Simulation summary

Zn5Ir6Al (Immm), +2% uniaxial strain along [100] / r²SCAN / D(E) averaged from about 0.4 eV below to about 0.4 eV above EF 0.659 states/eV per atom / strain energy 4.673 meV per atom / uniaxial normal stress (compression negative) 5.581 GPa
KCoF3 (P4/mmm) / optB86b-vdW / average volume per atom 13 A^3/atom [experiment: KCoF3 (Pm-3m): volume = 13.49 Å³/atom (diffraction)]
Nb3CN2 (Immm), +4.5% shear strain between [010] and [001] / GGA-PBEsol / D(E) averaged from about 0.2 eV below to about 0.2 eV above EF 0.423 states/eV per atom / strain energy 8.242 meV per atom / shear stress 5.319 GPa
Ag₄SiGeS₆ (Cm, No. 8) / DD-RSH-CAM / calculated minimum direct energy gap 2.579 eV
ZnCu7 (Fm-3m) / MACE-MPA-0 (machine-learned potential) / bulk modulus 124 GPa
ScMnPd₆ (P4/mmm, No. 123) / GGA-PBEsol (remark: without LO-TO splitting) / highest optical phonon frequency at Γ 223 cm-1
Pt₂Al₃ (P3̄m1, No. 164), -2.4% uniaxial strain along [0001] / rMS-RPBEl / average volume per atom 16 A^3/atom
C5FeS5 (C2/c) / r²SCAN+rVV10 / average volume per atom 22 A^3/atom
NbV₃Mo₂Si₂ (Pmm2, No. 25), +0.5% uniaxial strain along [010] / HISS / calculated band gap Eg 0.0 eV
BiTaS4 (Pnna) / HSE / strong-absorption edge at α = 10 × 10⁴ cm⁻¹ 1.451 eV / 589 nm reflectivity 51.02 % / n at 589 nm 4.747 / optical constant k at λ = 589 nm 2.396 / n at 193 nm 1.634 / optical constant k at λ = 193 nm 1.775
La₃CuSnSe₇ (P6₃, No. 173), +2% biaxial strain in the (0001) plane / PBEsol0 / calculated band gap Eg 3.0 eV
TaSiC₂ (P3m1, No. 156), -0.8% biaxial strain in the (0001) plane / r²SCAN / average volume per atom 12 A^3/atom
BaPdRuGe₂ (I4̄m2, No. 119), on the lattice of CaPdRuGe2 / OFR2 / calculated band gap Eg 0.0 eV
La₂AgAuSn₄ (Amm2, No. 38) / SG4 / heat of formation -0.6 eV atom⁻¹
Bi₂Sb₂Te₃S₃ (Pm, No. 6) / r²SCAN+D3(BJ) / average volume per atom 30 A^3/atom
ZrNbSi2Bi2 (P4mm) / GGA-PBEsol / stiffness matrix element C33 182.1 GPa / stiffness matrix element C44 100.7 GPa / polycrystalline Poisson's ratio ν (Hill average) 0.211 / vL (polycrystal) 4.966 km s⁻¹ / isotropic aggregate VS 3.004 km s⁻¹ / Debye characteristic temperature from elastic data 364.1 K
CsSn2Br5 (I4/mcm), -1.5% uniaxial strain along [110] / GGA-PBEsol / average volume per atom 33 A^3/atom [experiment: unstrained CsSn2Br5 (I4/mcm): volume = 34.36 Å³/atom (diffraction)]
ordered SnTe₀.₁₂₅S₀.₈₇₅ (Cm, No. 8) / rev-vdW-DF2 / harmonic average of the effective mass of holes over crystal directions 1.011 m_0
BAl4N2P3 (I-4m2) / MACE-MPA-0 (machine-learned potential) / GH 55.48 GPa / Young's modulus (Voigt–Reuss–Hill average) 144.0 GPa / stiffness matrix element C11 186.9 GPa / stiffness matrix element C12 61.13 GPa / stiffness matrix element C13 99.61 GPa / stiffness matrix element C33 178.5 GPa
CsScTe2 (P63/mmc), on the lattice of RbScTe2 / mTASK / calculated band gap Eg 2.0 eV
AgAlGeS₄ (I4̄, No. 82), -2% uniaxial strain along [001] / GGA-PBEsol / strong-absorption edge at α = 10 × 10⁴ cm⁻¹ 2.506 eV / 589 nm reflectivity 25.22 % / n at 589 nm 3.018 / optical constant k at λ = 589 nm 0.009 / n at 193 nm 2.278 / optical constant k at λ = 193 nm 1.722
Ta₂MnPd₉ (I4/mmm, No. 139), +2.4% uniaxial strain along [100], other dimensions held / r²SCAN (remark: not the ground state) / net spin moment 0.4 μB/atom
Mg₄Zn₃CdTe₈ (C2, No. 5) / LDA / calculated minimum direct energy gap 1.476 eV
Pd₄HgO₈ (R3̄m, No. 166) / PBEsol+DMFT / largest persistent d-electron local moment in the paramagnet 1.387 μ_B / largest instantaneous d-electron local moment 1.568 μ_B